NbSe2I2 in C2/m; r2SCAN+D4, an upper bound; stabilisation energy of the polar phase relative to the non-polar reference 0.0 meV/atom; energy barrier for polarization reversal 0.0 meV/atom
hexagonal dilithium peroxide in P63/mmc; rev-vdW-DF2; calculated energy band gap 2.10 eV; vs experiment: optical gap 3.0 eV (powder, 295 K, UV/Vis diffuse reflectance)
SiC3 in P63mc; r²SCAN; total magnetic moment per atom 0.00 μB per atom
rhodium sesquioxide(II); HSE; calculated energy band gap 2.54 eV; vs experiment: Rh2O3 (I, R-3c): band gap 1.4 eV
ZnBe2S3 (zinc beryllium sulfide) in I-4m2, temperature: 300, grain: 20; r²SCAN; largest principal value of the r2SCAN BTE lattice thermal conductivity tensor at 300 K 34.72 W/mK; Tr(κL)/3 of the isotopically pure material at 300 K (BTE, r2SCAN functional) 30.63 W/mK; four-phonon (4ph) share of scattering among the phonons responsible for heat transport at 300 K from the Peierls–Boltzmann equation in r2SCAN 6.0 %; MFP below which phonons contribute 50% of κ_lat at 300 K (r²SCAN, BTE) 203.7 nm; phononic thermal conductivity κph parallel to the crystallographic a axis at 300 K from the BTE at the r2SCAN level 34.72 W/mK; b-axis κl at T = 300 K obtained by solving the BTE with the r²SCAN functional 34.72 W/mK
Na3AlNb2O6 (sodium aluminum niobium oxide) in R-3m, (10-17) facet; r²SCAN (remark: may be polar); surface formation energy 1.47 J m⁻²
Na2ZnNb4O8 (sodium zinc niobium oxide) in R-3m; HSE; atomic volume 11.3 A^3/atom
VSe (vanadium(II) selenide) in P63/mmc, (10-12) facet; r²SCAN; surface formation energy 1.00 J m⁻²